compound	space group	observed	theory	magnetic moment [μB/atom]
beta-NaFeO2	-	NaFeO2 (R-3m): saturation moment per atom 1.25 μB (in a saturating field, pulsed-field magnetization to 25 T)	r2SCANh	0.0
CsAgCl2	Cmcm	-	rev-vdW-DF2	0.0
Cs2Se3	Cmc21	-	PBE	0.0
KEu2Mg4Ge4	Immm	-	r²SCAN	0.0
HfAuGa	P-6m2	-	PBE	0.0
Na6MgSeS3	Cmc2_1	-	r²SCAN	0.0
Be7SiN6	Pm	-	PBE	0.0
BaPbO2	Pmn2_1	-	rev-vdW-DF2	0.0
Mn2ScMoO6	R3	-	r²SCAN	0.0
W2Ir2PtB5	Imm2	-	r²SCAN	0.0
Li2PdCuH6	Fm-3m	-	r²SCAN	0.0
NaGaSe2	Pna2_1	-	PBE	0.0